| formula | space group | case | functional | mean atomic volume [Å^3/atom] | measured |
|---|---|---|---|---|---|
| TiWC | Cm | - | GGA-PBEsol | 12.3 | - |
| Ga4N2PAs | I-42m | - | optB88-vdW | 16.5 | - |
| SnGe | P-3m1 | at 4 GPa | optB88-vdW | 28.4 | - |
| V7Pt | Im-3m | - | r2SCAN+SOC | 13.3 | - |
| MgRuGa | Pmmm | - | HISS | 17.7 | - |
| La2In3GaAl4 | Amm2 | - | GGA-PBEsol | 22.7 | - |
| Ge-III | - | - | GGA-PBEsol | 20.4 | volume = 20.45 Å³/atom (diffraction) |
| Ga2AlP3 | C2221 | - | GGA-PBEsol | 20.2 | - |
| Ba4SnP | P4/mmm | - | r²SCAN | 43.2 | - |
| In3Ga3As4P2 | P3m1 | - | r²SCAN | 24.7 | - |
| CoPS | Pmn21 | -1% uniaxial strain along [100] | revTPSS | 13.2 | - |
| Cd2STe | P3m1 | - | BEEF-vdW | 31.8 | - |
| 1T-PtS2 | - | (10-10) biaxial strain, ε = -3% | SevenNet-l3i5+D3(BJ) (machine-learned potential) | 17.0 | unstrained PtS2 (P-3m1): volume = 18.26 Å³/atom (diffraction) |
| ZrSn3S6Se2 | C2/m | - | rev-vdW-DF2 | 24.9 | - |
| AuBiS2 | R-3m | -0.75% biaxial strain in the (0001) plane | WC | 28.4 | - |
| La2Al2Se3S | Cm | - | BEEF-vdW | 24.9 | - |
| TlGa4AlP6 | P3m1 | - | GFN1-xTB (tight binding) | 23.7 | - |
| ZnGa2SiAs4 | I-42m | - | HSE | 22.3 | - |
| LaZn2Sb | P4/mmm | - | GGA-PBEsol | 22.8 | - |
| K2MgZnAu2Se4 | C222 | - | optB88-vdW | 26.9 | - |
| NaLuS2 | R-3m | (0001) biaxial strain, ε = +1.5% | PET-MAD-S 1.6 (machine-learned potential) | 22.0 | unstrained NaLuS2 (R-3m): volume = 21.69 Å³/atom (300 K, diffraction) |
| ZrBiSe | C2/m | - | PET-OMAD-S (machine-learned potential) | 24.1 | - |
| sphalerite-type CdSe | - | - | GGA-PBEsol | 28.2 | CdSe (P63mc): volume = 28.05 Å³/atom (diffraction) |
| Nb3Sb | Pm-3n | (110) biaxial strain, ε = +2.4% | optB86b-vdW | 18.8 | unstrained Nb3Sb (Pm-3n): volume = 18.24 Å³/atom (diffraction) |
| Ga4AlInAs2Sb4 | C2 | - | PET-OMAD-S (machine-learned potential) | 27.5 | - |
| Lu2AsTe | R3m | - | SCAN+rVV10 | 24.6 | - |
| chalcopyrite CdGeP2 | I-42d | +1% biaxial strain in the (001) plane | SCAN+rVV10 | 22.4 | unstrained CdGeP2 (I-42d): volume = 22.15 Å³/atom (diffraction) |
| Pb4Se2STe | Pm | - | GGA-PBEsol | 35.3 | - |
| Nb4RuAlC2 | P-6m2 | - | r²SCAN | 14.2 | - |
| Pb3SnSeTe3 | P4/mmm | - | GGA-PBEsol | 31.6 | - |
| YAg2Zn2 | I4/mmm | - | SevenNet-l3i5 (machine-learned potential) | 19.9 | - |
| Ba3Sb2O8 | R-3m | (0001) biaxial strain, ε = +1.2% | LDA | 16.9 | - |